Calculated properties

Hf₂Ti₂PdCu in Cmm2, no. 35 (2:2 superlattice) was studied in r2SCAN, where its volume equals 17 Å³/atom.
Within PBEsol, MgHfZr in P2₁/m, no. 11 (2:2 superlattice) is found to have a volume of 22 Å³/atom.
Within PBEsol, MgZnC in P4/mmm, no. 123 (2:2 superlattice) is found to have a volume of 12 Å³/atom.
Within r2SCAN, Co2AgAl in P4/mmm (remark: doubtful: it relaxed to a cell whose proportions differ from the given one's by over 8%) is found to have a volume of 13 Å³/atom.
Measurements on Cu (Fm-3m) find a volume of 11.58 Å³/atom (diffraction). Within EAM (force field), hcp Cu in P63/mmc is found to have a volume of 12 Å³/atom.
SrCaRh₂O₂ in Pmmm, no. 47 (2:2 superlattice) was studied in PBEsol, where its volume equals 16 Å³/atom.
Mg2YGe2 in I4/mmm was studied in r2SCAN, where its volume equals 21 Å³/atom.
Sc₃BiS₂ in Immm, no. 71 was studied in PBEsol, where its volume equals 20 Å³/atom.
Within PBEsol, PtCu₃ in R3̄m, no. 166 is found to have a volume of 13 Å³/atom.
In experiments on TiN (Fm-3m), the volume is 9.49 Å³/atom (diffraction). Within SevenNet-l3i5 (machine-learned potential), TiN (titanium(III) nitride) in P6̄2m, no. 189 is found to have a volume of 11 Å³/atom.
Within HSE06, Cr₄CoRh in F4̄3m, no. 216 (1:1 superlattice) is found to have a volume of 12 Å³/atom.
MgZnC2N4 in R-3m (1 + 1 superlattice) was studied in r2SCAN, where its volume equals 11 Å³/atom.
Within HSE06, Cu2GeSTe2 in Imm2 is found to have a volume of 24 Å³/atom.
Within PBEsol, Rh2PtAl4 in R-3m is found to have a volume of 15 Å³/atom.
Mg₄ZnHgAs₄ in P3m1, no. 156 (2:2 superlattice) was studied in HSE06, where its volume equals 21 Å³/atom.
Within PBEsol, Ta₂Zr₂In₂AlGa in P4mm, no. 99 (1:1 superlattice) is found to have a volume of 19 Å³/atom.
In experiments on KErO2 (R-3m), the volume is 15.78 Å³/atom (diffraction). Within PBEsol, KErO₂ in R3̄m, no. 166 is found to have a volume of 16 Å³/atom.
CaMnO₂ in Pmmn, no. 59 (4:4 superlattice) was studied in rigid-ion Morse (force field) (remark: not the ground state), where its volume equals 12 Å³/atom.
Within PBEsol, HfV2MoN2 in Imm2 is found to have a volume of 12 Å³/atom.
orthorhombic SrCuO₂ was studied in r2SCAN, where its volume equals 14 Å³/atom.
Within HSE06, La₂Y₂GePTe₂ in Cmmm, no. 65 (1:1 superlattice) is found to have a volume of 29 Å³/atom.
Within HSE06, Y2InGaC2O2 in P3m1 (2 + 2 superlattice) is found to have a volume of 15 Å³/atom.
Within SevenNet-0 (machine-learned potential), Cr₃Mo₃Ge₂ in R32, no. 155 (1:1 superlattice) is found to have a volume of 14 Å³/atom.
RuCoCuGa in P4mm was studied in HSE06 (remark: doubtful), where its volume equals 13 Å³/atom.